With optB86b-vdW, we obtain for perovskite KCoF3 (Pm-3m) a unit cell dimension a of 4.060 Å. Measurements on KCoF3 (Pm-3m) find a = 4.08 Å (E2_1 (perovskite type)). With PBE+D3, we obtain for α-CuGaO₂ a unit cell dimension a of 2.986 Å and a c-axis lattice parameter of 17.256 Å. As measured, it has a = 2.977, c = 17.171 Å (delafossite). Calculations on B2 Fe2 O5 (P1̄) with GGA-PBEsol yield a unit cell dimension a of 3.060 Å, a b lattice parameter of 6.474 Å, a c-axis lattice parameter of 8.816 Å, an α of 102.66 deg, a lattice angle β of 88.27 deg and a lattice angle γ of 94.43 deg. In experiments on B2 Fe2 O5 (P-1), a = 3.239, b = 6.168, c = 9.387 Å (single crystal, single-crystal X-ray diffraction, on the paper's own axes). With HSE06+D3, we obtain for inverse spinel CoGa₂O₄ (Imma) a unit cell dimension a of 5.752 Å, a b lattice parameter of 5.893 Å and a c-axis lattice parameter of 8.303 Å. With r2SCAN+D4, we obtain for H1 K1 O1 (P2₁/c) a unit cell dimension a of 5.582 Å, a b lattice parameter of 3.956 Å, a c-axis lattice parameter of 7.811 Å and a lattice angle β of 110.84 deg. In the lab, it shows a = 5.947 Å (77 K, neutron powder diffraction, on the paper's own axes). With HSE06+D3, we obtain for chalcopyrite CuGaTe₂ a unit cell dimension a of 5.957 Å and a c-axis lattice parameter of 11.826 Å. Measurements on it find a = 5.99 Å (chalcopyrite, X-ray diffraction). With r2SCANh, we obtain for Ca1 N2 Si1 (Pbca) a unit cell dimension a of 5.112 Å, a b lattice parameter of 10.178 Å and a c-axis lattice parameter of 14.762 Å. In the lab, Ca1 N2 Si1 (Pbca) shows a = 5.123, b = 10.207, c = 14.823 Å (150 K, diffraction, on the paper's own axes). With revPBE+D3, we obtain for empressite (AgTe) a unit cell dimension a of 19.971 Å, a b lattice parameter of 8.782 Å and a c-axis lattice parameter of 4.334 Å. As measured, it has a = 20.1, b = 8.882, c = 4.614 Å (diffraction, on the paper's own axes). With HSE, we obtain for D022 VNi₃ (I4/mmm) a unit cell dimension a of 3.477 Å and a c-axis lattice parameter of 7.117 Å. Measurements on VNi3 (I4/mmm) find a = 3.542, c = 7.173 Å (D022). With vdW-DF2, we obtain for NdB6 (Pm-3m) a unit cell dimension a of 4.168 Å. Experiment gives it a = 4.126 Å (CaB6 type, single crystal, X-ray diffraction). Calculations on As2 Li1 Sn2 (R3̄m) with AM05 yield a unit cell dimension a of 3.982 Å and a c-axis lattice parameter of 25.160 Å. Calculations on lawsonite (CaAl₂Si₂O₇(OH)₂·H₂O) (Cmcm) with PBE+D3 yield a unit cell dimension a of 5.843 Å, a b lattice parameter of 8.846 Å and a c-axis lattice parameter of 13.172 Å. In experiments on it, a = 5.852, b = 8.797, c = 13.126 Å (296 K, diffraction, on the paper's own axes). Calculations on Ni2TiSn (Fm-3m) with vdW-DF2 yield a unit cell dimension a of 6.268 Å. In experiments on it, a = 6.09 Å. Calculations on orthorhombic I with HSE yield a unit cell dimension a of 8.435 Å, a b lattice parameter of 4.696 Å and a c-axis lattice parameter of 9.916 Å. Experimentally, it has a = 4.78, c = 9.77 Å (on the paper's own axes). Calculations on O2 Os1 (P4₂/mnm) with GGA-PBEsol yield a unit cell dimension a of 4.458 Å and a c-axis lattice parameter of 3.184 Å. In the lab, it shows a = 4.499, c = 3.186 Å (powder XRD). With RPBE, we obtain for B2 PdAl (Pm3̄m) a unit cell dimension a of 3.098 Å. Experimentally, it has a = 3.053 Å (B2, high-temperature phase, 560-700 C). With rVV10, we obtain for Ni31Si12 (P321) a unit cell dimension a of 6.701 Å and a c-axis lattice parameter of 12.350 Å. In experiments on it, a = 6.671, c = 12.288 Å (hexagonal, X-ray diffraction). Calculations on chernovite (YAsO₄) with vdW-DF3-opt2 yield a unit cell dimension a of 7.068 Å and a c-axis lattice parameter of 6.318 Å. In experiments on it, a = 7.039, c = 6.272 Å (chernovite, single crystal). Calculations on Cr2 Mg1 O4 (Fd3̄m) with HSE yield a unit cell dimension a of 8.323 Å. Experiment gives it a = 8.333 Å (picrochromite, spinel, 299 K, X-ray diffraction). With LAK, we obtain for rock-salt ZrC (Fm-3m) a unit cell dimension a of 4.746 Å. In the lab, it shows a = 4.68 Å (fcc, pyrolytic deposit). Calculations on α-V2O5 (Pmmn) with optB86b-vdW yield a unit cell dimension a of 3.545 Å, a b lattice parameter of 11.618 Å and a c-axis lattice parameter of 4.317 Å. Measurements on it find a = 3.562 Å (12 K, X-ray powder diffraction, on the paper's own axes). Calculations on α-BaZn₂As₂ with r2SCAN0 yield a unit cell dimension a of 10.022 Å, a b lattice parameter of 4.240 Å and a c-axis lattice parameter of 10.861 Å. As measured, BaZn2As2 (Pnma) has a = 10.01, b = 4.246, c = 10.91 Å (diffraction, on the paper's own axes). With DFT-LDA, we obtain for Ca2 N1 (R3̄m) a unit cell dimension a of 3.507 Å and a c-axis lattice parameter of 18.766 Å. Measurements on it find a = 3.62 Å. With MS2, we obtain for titanite-type CaSi₂O₅ (C2/c) a unit cell dimension a of 6.358 Å, a b lattice parameter of 8.390 Å, a c-axis lattice parameter of 6.558 Å and a lattice angle β of 113.41 deg. In experiments on CaSi2O5 (C2/c), a = 6.342 Å (single crystal, single-crystal X-ray diffraction at room pressure, on the paper's own axes). With r2SCAN0, we obtain for chalcopyrite CuInSe₂ a unit cell dimension a of 5.794 Å and a c-axis lattice parameter of 11.648 Å. Experiment gives it a = 5.789, c = 11.612 Å (chalcopyrite, 298 K). With revPBE+D3, we obtain for Ba2 Gd1 In1 Te5 (Cmc2₁) a unit cell dimension a of 4.526 Å, a b lattice parameter of 19.910 Å and a c-axis lattice parameter of 13.969 Å. In the lab, Ba2 Gd1 In1 Te5 (Cmc21) shows a = 4.501, b = 20.064, c = 14.078 Å (153 K, diffraction, on the paper's own axes). With vdW-DF3-opt2, we obtain for monticellite (CaMgSiO4) (Pnma) a unit cell dimension a of 11.077 Å, a b lattice parameter of 6.368 Å and a c-axis lattice parameter of 4.836 Å. As measured, CaMgSiO4 (Pnma) has a = 11.11, b = 6.389, c = 4.828 Å (diffraction, on the paper's own axes). With PBE+D3, we obtain for Au2 Er1 (I4/mmm) a unit cell dimension a of 3.660 Å and a c-axis lattice parameter of 8.928 Å. When it is measured, a = 3.662, c = 8.92 Å (MoSi2 type). With MS2, we obtain for RbPb2Br5 (I4/mcm) a unit cell dimension a of 8.398 Å and a c-axis lattice parameter of 14.891 Å. When it is measured, a = 8.445, c = 14.593 Å (tetragonal (NH4)Pb2Br5 type, 300 K, synchrotron X-ray powder diffraction). Calculations on Ta₄AlC₃ MAX phase with SCAN yield a unit cell dimension a of 3.110 Å and a c-axis lattice parameter of 24.072 Å. When Ta4AlC3 (P63/mmc) is measured, a = 3.112, c = 24.111 Å (293 K, diffraction). With r2SCAN+D3, we obtain for Au3 Y1 (Pmmn) a unit cell dimension a of 4.984 Å, a b lattice parameter of 6.128 Å and a c-axis lattice parameter of 5.092 Å. With vdW-DF-cx, we obtain for Cu1 La1 O1 Se1 (P4/nmm) a unit cell dimension a of 4.034 Å and a c-axis lattice parameter of 8.623 Å. As measured, it has a = 4.067, c = 8.797 Å (powder, X-ray diffraction).